| Crystal | Space group | System | experimental value | Method | Remark | Result |
|---|---|---|---|---|---|---|
| Nd2Ge2O7 | P21/c | - | - | r2SCAN | - | shear modulus 45 GPa; Young's modulus 118 GPa |
| HgI₄Zn | P4̄m2 | - | - | rev-vdW-DF2 | - | magnetic moment 0.0 μB/atom |
| CaO₆SrZr₂ | Pmn2₁ | - | - | r2SCAN | - | density 5.03 g/cm³; energy above competing phases 9 meV/atom; cohesive energy 6.82 eV/atom |
| Tb3Pd4In | P4/mmm | - | - | r2SCAN | - | formation energy -0.9 eV/atom |
| NdO₄Ta | P2₁/c | - | - | HSE06 | 4f levels left out | calculated least direct gap 5.36 eV |
| CO₅Pb₃ | Pnma | - | - | a learned potential, on a structure that the potential relaxed and DFT didn't | - | volume by a learned potential, on a structure that it relaxed and DFT didn't 15.63 Å³ per atom; formation energy by a learned potential, on a structure that it relaxed and DFT didn't -1.329 eV per atom; energy above rivals by a learned potential, on a structure that it relaxed and DFT didn't 8 meV per atom |
| LaLiSb₂ | P4/nmm | - | - | r²SCAN+rVV10 | - | magnetic moment 0.0 μB/atom |
| F₃KLi₂ | P6̄2m | - | - | r²SCAN+rVV10 | - | formation energy -3.0 eV/atom |
| filled skutterudite Fe₄LaP₁₂ | - | - | volume = 14.13 Å³/atom (diffraction) | r2SCAN | - | volume 14 Å³/atom |
| CdZnGe2O6 | R3 | - | - | an optimally tuned hybrid (PBE-based, with a spin-orbit correction) | - | calculated excess of the least direct gap over the band gap, by the optimally tuned hybrid 0.11 eV |
| O₄VY | I4₁/amd | - | static permittivity = 11.03 (polycrystal, microwave TE01δ resonator) | r2SCAN | - | static dielectric constant 11 |
| ReRuTa₂ | Fm3̄m | - | - | r2SCAN | - | magnetic moment 0.0 μB/atom |
| scrutinyite (O₂Pb) | - | - | volume = 13.49 Å³/atom (diffraction) | r²SCAN+rVV10 | - | volume 14 Å³/atom |
| Ba₂LuO₆Ta | Fm3̄m | - | - | r2SCAN | - | volume 15 Å³/atom |
| LiO₃Ti₃ | Pm3̄m | spin-paired calculation | - | r2SCAN | - | volume 10 Å³/atom |
| GaNbO₄ | C2/m | - | GaNbO4 (C2): volume = 12.59 Å³/atom (diffraction) | r2SCAN | - | volume 12 Å³/atom |
| LaRu2Ge2 | I4/mmm | - | - | r2SCAN | - | formation energy -0.7 eV/atom |
| GeNH | P-43m | - | - | HSE06 | - | calculated least direct gap 2.60 eV |
| NdCo4B4 | P42/n | - | - | r²SCAN+rVV10 | - | formation energy -0.4 eV/atom |
| CuMo₂TcTi₄ | P4/mmm | - | - | PBE | - | density 7.35 g/cm³; energy above competing phases 21 meV/atom; cohesive energy 5.72 eV/atom; states at Fermi level 0.97 per eV per atom |
| Li3SbSe3 | P213 | - | - | r²SCAN+rVV10 | - | density 4.24 g/cm³; energy above competing phases 92 meV/atom; cohesive energy 3.18 eV/atom |
| AgH₆LiSr₂ | Fm3̄m | - | - | HSE06 | - | calculated band gap 1.5 eV |
| PbSbO2I | I4mm | - | - | optB86b-vdW | - | volume 21 Å³/atom |
| Ac₃Sn | Pm3̄m | - | - | PBEsol with the coupling to phonons | - | Sommerfeld coefficient γ 19.46 mJ/(mol K²) |
| NbPd | P4/mmm | - | - | r2SCAN | - | density 10.28 g/cm³; cohesive energy 5.57 eV/atom; states at Fermi level 0.792 per eV per atom |
| BiNaZn | P4/nmm | - | - | PBEsol, Reuss's bound at 300 K | - | Reuss bulk modulus at 300 K by PBEsol 25 GPa |
| AuGe₂ScSe₄ | I4/mmm | - | - | r²SCAN+rVV10 | - | density 6.73 g/cm³; energy above competing phases 178 meV/atom; cohesive energy 3.96 eV/atom; states at Fermi level 0.16 per eV per atom |
| BaPtAs2 | Cmcm | - | - | r2SCAN | - | volume 24 Å³/atom |
| GeO₄Tl₄ | I4₁/a | - | - | r2SCAN | - | density 7.63 g/cm³; cohesive energy 3.73 eV/atom |
| Ni₂Si₂Zr | I4/mmm | - | - | r2SCAN | - | phonon-limited resistivity at 300 K along the best direction in r2SCAN 8.62 μΩ cm; ratio of the highest to the lowest resistivity by direction in r2SCAN 1.85; phonon-limited resistivity at 77 K by Ziman's formula in r2SCAN 1.59 μΩ cm; rise of the phonon-limited resistivity with temperature at 300 K in r2SCAN 0.382 % per K; Drude lifetime of the electrons at 300 K in r2SCAN 13.8 fs; plasma energy in r2SCAN 5.35 eV |
| NaCaAs | F-43m | - | - | r2SCAN | - | formation energy -1.0 eV/atom |
| O₃TaTl | Pm3̄m | - | - | r²SCAN+rVV10 | - | magnetic moment 0.0 μB/atom |